DFT results

crystal	symmetry	case	method	remark	result	expt.
PbSi2C3	Imm2, orthorhombic	[010] axis strained by +2.4%, remaining dimensions unchanged	GGA-PBE	without LO-TO splitting	highest phonon wavenumber at q = 0 (without LO–TO splitting) 772 cm^-1	-
ordered Sn0.75Ge0.25O	Cm, monoclinic	-	rVV10	-	cell parameter a 5.163 Å; b-axis lattice constant 4.659 Å; unit-cell edge length c 11.89 Å; density 5.726 g cm⁻³; average nearest-neighbor distance 2.101 Å; β angle of the conventional unit cell 91.57 °	-
Zn2CuO3	P3m1, trigonal	-	MACE-MPA-0 (machine-learned potential)	-	Voigt–Reuss–Hill shear modulus 28.64 GPa; E_VRH 79.73 GPa; C11 182.2 GPa; C12 106.6 GPa; C13 85.63 GPa; C33 188.7 GPa	-
perovskite AlSc3N	-	-	GGA-PBE	-	density 3.382 g cm⁻³; average nearest-neighbor distance 2.393 Å; cell parameter a 4.420 Å; mean Al-site bond distance (CN = 12) 3.125 Å	a = 4.4 Å (cubic)
CoNi4Al5	P4/mmm	-1% uniaxial strain along [100]	EAM (force field)	-	strain energy 0.381 meV per atom; uniaxial stress (+ tensile, − compressive) -1.089 GPa	-
A15 Nb3Si	Pm-3n, cubic	-	GGA-PBE	-	volume 16.7 Å3/atom	Nb3Si (Pm-3m): volume = 18.79 Å³/atom (diffraction)
B1 CdS	-	(001)-plane biaxial strain: +4.5%, cell clamped out of plane	GGA-PBEsol	-	softest optical mode frequency at q = 0 (negative if unstable) 37.95 cm^-1	-
SnFeBa2O6	Fm-3m, cubic	-	PET-OMat-S (machine-learned potential)	-	softest optical mode frequency at q = 0 (negative if unstable) 116.2 cm^-1	-
Cd3MnTe4	Pmm2	-	HSE	-	total magnetic moment per atom 0.00 μB per atom	-
GeSi4C4Sn	P3m1, trigonal	-	GGA-PBEsol	-	volume 13.1 Å3/atom	-
IrNiSi2	Pmm2	+1% biaxial strain in the (001) plane	r²SCAN	-	mean density of states in a window of roughly ±0.2 eV centred on EF 0.276 states/eV per atom; average Fermi velocity 5.601 10⁵ m/s	-
Ag2I3	R-3c, rhombohedral	at 1.5 GPa	r²SCAN	-	mean density of states in a window of roughly ±0.2 eV centred on EF 1.010 states/eV per atom	-